DFT results

Crystal, Space group, Case, Theory, Result, experiment
Mg2Cd3SeTe4, R3m, (10-10) plane strained biaxially by +0.8%, vdW-DF2, calculated minimum direct band gap 0.511 eV, -
GeInSbSe, P3m1, -, LDA (VWN), calculated minimum direct band gap 0.394 eV, -
copper(I) dicyanamide (CuC2N3), Cmcm, "ε_biax = +2% in the (001) plane, all other strains zero", r²SCAN+D3(BJ), calculated minimum direct band gap 2.589 eV, -
In2Ga2PAs3, P3m1, -, HISS+SOC, calculated minimum direct band gap 0.783 eV, -
Sr2Hf3S8, C2/m, under 6 GPa pressure, PBEsol, calculated minimum direct band gap 1.387 eV, -
SrZrN2, P4/nmm, -, HSEsol, calculated minimum direct band gap 2.232 eV, -
strontium yttrate (SrY2O4), Cmcm, -, HSEsol+SOC, calculated minimum direct band gap 4.668 eV, SrY2O4 (Pnma): band gap = 6.1 eV (vacuum-ultraviolet reflectance)
RbBa2TaO5, Immm, -, DD-RSH-CAM, calculated minimum direct band gap 6.231 eV, -
Zr2TiHfO8, C222, -, HSE06, calculated minimum direct band gap 4.621 eV, -
ZrSn2S6, R-3, same cell size and shape as ZrSn2Se6, sX-LDA, calculated minimum direct band gap 1.224 eV, -
GaAlBiSb, Cc, strained +3% in shear between [001] and [010], HISS, calculated minimum direct band gap 0.798 eV; strain energy per atom 3.094 meV/atom; shearing stress (τ) 1.104 GPa, -
AgBS2, C2/c, "-3% biaxial strain in the (001) plane, other dimensions held", HSE06+D3, calculated minimum direct band gap 2.845 eV; strain energy per atom 14.84 meV/atom; avg. in-plane stress (+ = tension) -4.175 GPa, -